Computed values

Calculations on Al2B3P4As (R3m) (-1% biaxial strain in the (0001) plane) with WC yield a computed direct gap E_g,dir of 1.524 eV. With r²SCAN, we obtain for NbAg3 (P4/nmm, #129) (-1.5% uniaxial strain along [001]) an electronic DOS in a window of about ±0.2 eV centered on the Fermi energy of 0.427 states/eV per atom, a ΔE vs. the undeformed cell of 1.421 meV/atom and a longitudinal stress in uniaxial tension (+) or compression (−) of -1.608 GPa. Calculations on Ti2Co3Ge (P63/mmc) with SevenNet-0 (machine-learned potential) yield a frequency of the lowest Γ-point optical mode (negative values denote imaginary frequencies) of 80.76 1/cm. Calculations on Ba2OTe (P4/nmm, #129) with PBEsol yield a volume per atom of 31 Å³ per atom. In experiments on it, the volume is 31.49 Å³/atom (200 K, diffraction). With PBEsol, we obtain for Ta4Os2NiPdSn4 (I-4) a bulk modulus B of 178 GPa. Calculations on PbCdSnTe3 (P3m1, #156) (+3.6% biaxial strain in the (0001) plane) with HSE06 yield a computed band gap of 0.4 eV. Calculations on ZrMoW (Imma, #74) with rev-vdW-DF2 yield an electronic DOS in a window of about ±0.2 eV centered on the Fermi energy of 0.502 states/eV per atom. Calculations on SrBiFeSnO6 (R3) (on the lattice of SrBiFeTiO6) with optB88-vdW+U yield a magnetic moment per atom of 0.5 Bohr magnetons per atom. Calculations on Sc2VAsO8 (Amm2, #38) (+2.25% biaxial strain in the (001) plane) with evGW0@r2SCAN yield a computed direct gap E_g,dir of 6.280 eV and a median photon energy hν for optical transitions of 10.77 eV. Calculations on ordered K2Na0.5Li0.5BP2 (Cm, #8) (at 1 GPa) with LDA yield a hole eff. mass (directional harmonic avg.) of 0.954 mₑ. With HSE06, we obtain for Ag3AsO4 (silver(I) arsenate) (P-43n, #218) (at 6 GPa) (remark: doubtful) a computed band gap of 1.1 eV. In experiments on Ag3AsO4 (P-43n), the optical gap is 1.55 eV (from a Tauc plot for direct transitions, at an unstated temperature, by diffuse reflectance, on a powder). With HLE17, we obtain for CoAuCuBi3 (P-3m1, #164) (-2.4% biaxial strain in the (11-20) plane) an electronic DOS in a window of about ±0.4 eV centered on the Fermi energy of 0.609 states/eV per atom. Calculations on Ba3SrZn3Cl14 (P31m, #157) with GLLB-SC yield a computed band gap of 6.5 eV. Calculations on LaAlO3 (Pm-3m) (on the lattice of LaTiO3) with PET-OMat-S (machine-learned potential) (remark: without LO-TO splitting) yield a highest optical phonon frequency at Γ of 514 1/cm. Calculations on InGa2 (I4/mmm) (+2% biaxial strain in the (001) plane) with r2SCAN+SOC yield an electronic DOS in a window of about ±0.2 eV centered on the Fermi energy of 0.406 states/eV per atom and a ⟨v_F⟩ of 14.03 10⁵ m/s. With SCAN, we obtain for TiRh (P4/mmm) an electronic DOS in a window of about ±0.2 eV centered on the Fermi energy of 1.073 states/eV per atom and a ⟨v_F⟩ of 3.688 10⁵ m/s.